We ran DFT (r2SCAN) on FeRhF6 in R-3 and found that its density is 4.67 g/cm^3 and its cohesive energy (E_coh) is 4.12 eV atom⁻¹.

We ran r²SCAN+U on LiCuVF7 in C2 and found that its density is 3.76 g/cm^3 and its energy relative to competing phases is 36 meV per atom.

When Zr3O in Im-3 is calculated with DFT (PBE), the magnetization M is 0.00 μ_B/atom.

We ran r²SCAN+U on NiFeSiO4 in Imma and found that its V/N is 9.7 A^3/atom.

When CuZn2GaTe4 in I-42m is calculated with DFT (r2SCAN), the magnetization M is 0.00 μ_B/atom.

We ran DFT (r2SCAN) on SrNbB4 in P6/mmm (no spin) and found that its heat of formation is -0.43 eV atom⁻¹.

We ran DFT (r2SCAN) on Cs2HgPb in Cmcm and found that its magnetization M is 0.00 μ_B/atom.

We ran DFT (r2SCAN) on Nb2ReRu3Ge2 in Pn-3m and found that its heat of formation is -0.28 eV atom⁻¹.

When LaFeH3 in Pm-3m is calculated with DFT (r2SCAN), the V/N is 10.3 A^3/atom.

When LiMnAlSb2 in P-4m2 is calculated with DFT (r2SCAN), the heat of formation is -0.35 eV atom⁻¹.

When K2Sr(O2)2 in I-42d is calculated with DFT (r2SCAN), the density is 3.01 g/cm^3 and the cohesive energy (E_coh) is 3.64 eV atom⁻¹.

When Ba2MnPuO6 in Fm-3m is calculated with r²SCAN+U, the density is 7.58 g/cm^3 and the energy relative to competing phases is 19 meV per atom.

When Bi2Te2BrCl in Pm is calculated with hybrid DFT (HSE06), the calculated minimum direct band gap is 1.82 eV.

We ran r²SCAN+rVV10 on PbSbO2Br in Cmcm and found that its magnetization M is 0.00 μ_B/atom.

When Dy4Ir7Sn6 in Im-3m is calculated with DFT (r2SCAN), the shear modulus of elasticity is 90 GPa and the Young's modulus of elasticity is 226 GPa.

Experiment gives Cd2P3Cl (C2/c) a band gap of 1.87 eV (powder). When Cd2P3Cl in C2/c is calculated with r²SCANh, the calculated E_g is 2.00 eV.

When RhPtGe in P-62m is calculated with DFT (r2SCAN), the B_0 is 208 GPa.

When SrMnHf2O6 in Pmc21 (double counting: following, kelvin: 600) is calculated with PBEsol+DMFT at 600 K, paramagnetic, the paramagnetic DFT+DMFT gap is 5.0 eV, the maximum persistent local magnetic moment along one axis in the paramagnetic state (DMFT) is 4.8 μ_B and the maximum instantaneous local moment along a single axis (DMFT) is 4.86 μ_B.

When Ca3La3Au8 in R3 is calculated with DFT (r2SCAN), the V/N is 24.6 A^3/atom.

When Ba2AuAlGe2 in Imm2 is calculated with DFT (PBE), the magnetization M is 0.00 μ_B/atom.

When NaGdTe2 in R-3m is calculated with DFT (r2SCAN), the V/N is 32.3 A^3/atom.

When LiCa2SiN3 in C2/m is calculated with hybrid DFT (HSE06), the magnetization M is 0.00 μ_B/atom.

We ran DFT (r2SCAN) on Li11Ni2N5 in Cm and found that its density is 2.08 g/cm^3, its energy relative to competing phases is 23 meV per atom and its cohesive energy (E_coh) is 3.21 eV atom⁻¹.

When WIr3 in Pm-3m is calculated with DFT (r2SCAN), the magnetization M is 0.00 μ_B/atom.

When YMnGa in P63/mmc is calculated with DFT (r2SCAN), the magnetization M is 0.00 μ_B/atom.

When KGaGeS4 in C2 is calculated with r²SCAN+rVV10, the heat of formation is -0.86 eV atom⁻¹.

We ran r²SCAN+rVV10 on TlAuTe2 in P4/mbm and found that its density is 8.64 g/cm^3, its cohesive energy (E_coh) is 2.97 eV atom⁻¹ and its density of states at the Fermi level is 0.041 per eV per atom.

When Pt2RhTe4 in P-3m1 is calculated with r²SCAN+rVV10, the density is 10.65 g/cm^3, the cohesive energy (E_coh) is 4.33 eV atom⁻¹ and the density of states at the Fermi level is 0.54 per eV per atom.

We ran DFT (r2SCAN) on Mn2CoBe3 in P63/mmc and found that its calculated E_g is 0.00 eV.

We ran DFT (r2SCAN) on RbMoReAs2 in Amm2 and found that its V/N is 28.7 A^3/atom.

We ran r²SCAN+U on K2CrF5 in P4/mmm and found that its magnetization M is 0.00 μ_B/atom.

When Mn2VSi in Fm-3m is calculated with DFT (r2SCAN), the density is 7.03 g/cm^3, the energy relative to competing phases is -37 meV per atom, the cohesive energy (E_coh) is 4.35 eV atom⁻¹ and the density of states at the Fermi level is 0.44 per eV per atom.